DFT results

Compound & Symmetry & Case & experiment & Theory & Result \\
\hline
C3Ga4 & R-3m & - & - & evGW0@PBEsol & calculated smallest direct gap 2.080 eV \\
magnesium silicide (Mg2Si) & Fm-3m & biaxially strained by -1% in the (111) plane & unstrained Mg2Si (fluorite, Fm-3m): smallest direct gap 2.1 eV (Γ15 to Γ1 transition, from optical spectra) & DFT-HSE06 & calculated smallest direct gap 2.651 eV \\
antimony trifluoride (SbF3) & Ama2 & pressurized to 0.5 GPa & - & MS1 & calculated smallest direct gap 5.081 eV \\
MoSe3TeW & P3m1 & - & - & OFR2 & calculated smallest direct gap 1.248 eV \\
Au2MgSSe3Si & Cm & - & - & SCAN+rVV10 & calculated smallest direct gap 0.769 eV \\
FNSiSnSr6 & F-43m & - & - & GW (G₀W₀@r2SCAN) & calculated smallest direct gap 0.451 eV \\
CdHg4Mg2S7 & R3m & biaxially strained by +0.5% in the (0001) plane & - & DFT-HSE06 & calculated smallest direct gap 1.090 eV; strain energy 0.403 meV atom⁻¹; mean in-plane stress σ_∥ (positive = tensile) 0.517 GPa \\
zinc metagermanate (ZnGeO3) & R-3 & lattice fixed to that of ZnHfO3 & - & GW (G₀W₀@r2SCAN) & calculated smallest direct gap 2.630 eV \\
Be4Se5Zn & R3m & - & - & DFT-HSE06 & calculated smallest direct gap 4.017 eV \\
P4Pb3 & P-43m & - & - & DFT-HSE06 & calculated smallest direct gap 0.506 eV \\
Ga2InN4Sc & I-4 & - & - & DD-r2SCANH & calculated smallest direct gap 3.477 eV \\
Mg5O6Zn & P-4m2 & pressurized to 3 GPa & - & PBEsol+D3(BJ) & calculated smallest direct gap 2.537 eV \\
orthorhombic calcium fluoride & - & - & CaF2 (fluorite, Fm-3m): smallest direct gap 11.7 eV (single crystal, Γ15-Γ1 interband transition, above exciton peak, reflection spectra) & r2SCANh & calculated smallest direct gap 9.710 eV \\
Br6Cs2MgSr & Fm-3m & - & - & DFT-HSE06 & calculated smallest direct gap 5.220 eV \\
Ga2O3 & R-3 & at 6 GPa & Ga2O3 (β, C2/m) at ambient pressure: smallest direct gap 4.9 eV (ARPES) & DFT-HSE06 & calculated smallest direct gap 5.111 eV \\
Cd4Hg2S3Se2Te & Cm & biaxially strained by -1.2% in the (001) plane & - & GW (G₀W₀@r2SCAN) & calculated smallest direct gap 0.673 eV \\
Cu2ZnHfSe4 & I-42m & - & - & DFT-HSE06 & calculated smallest direct gap 2.037 eV \\
zinc selenide (ZnSe) & - & +2.25% [110] uniaxial strain, lateral dimensions fixed & unstrained ZnSe (F-43m): band gap 2.67 eV (300 K, direct) & DFT-r2SCAN & calculated smallest direct gap 1.718 eV \\
Br3Pb & C2/m & under +1.12% shear between [100] and [010] & - & DSH+SOC & calculated smallest direct gap 3.310 eV \\
As2Cs2Ga2O & C2/m & under +2.25% shear between [100] and [010] & - & PBE0 & calculated smallest direct gap 2.450 eV; strain energy 1.006 meV atom⁻¹; stress in shear 0.533 GPa \\
Ge2Te5 & C2/m & - & - & r2SCANh & calculated smallest direct gap 0.720 eV \\
NaTe & C2/m & - & - & LC-ωPBE & calculated smallest direct gap 6.128 eV \\
As2BaO8Ti & C2/m & - & - & DFT-HSE06 & calculated smallest direct gap 4.456 eV \\
Fr4Na4SeTe3 & I4mm & under uniaxial strain of +2% in the [110] direction & - & HISS & calculated smallest direct gap 2.786 eV; strain energy 1.116 meV atom⁻¹; applied uniaxial stress (σ > 0 for tension) 0.453 GPa \\
CaCuScTe3 & P2_1/m & - & - & HISS+SOC & calculated smallest direct gap 1.065 eV \\
CaZn4S4Se & R3m & - & - & DD-RSH-CAM & calculated smallest direct gap 3.196 eV \\
Cd4S3Te & Amm2 & - & - & HISS & calculated smallest direct gap 1.505 eV \\
tetragonal barium molybdate & - & - & optical gap 4.5 eV (scheelite, powder, ball-milled 5 h at 500 rpm, crystallite size 24 nm, UV-Vis absorption) & DFT-HSE06 & calculated smallest direct gap 5.518 eV \\
LiInP & P-3m1 & - & - & DFT-r2SCAN & calculated smallest direct gap 1.039 eV \\
In2O3 & Pbcn & -0.75% uniaxial strain along [010] & unstrained In2O3 (cubic, Ia-3): band gap 2.8 eV & DFT-r2SCAN & calculated smallest direct gap 1.617 eV \\
MgZnO2 & P4/nmm & -1.5% uniaxial strain along [100] & MgZnO2 (alloy, P63mc): band gap 4.5 eV (film) & DFT-HSE06 & calculated smallest direct gap 4.715 eV \\
Y2OH4 & R-3m & - & - & DFT-r2SCAN & calculated smallest direct gap 1.623 eV \\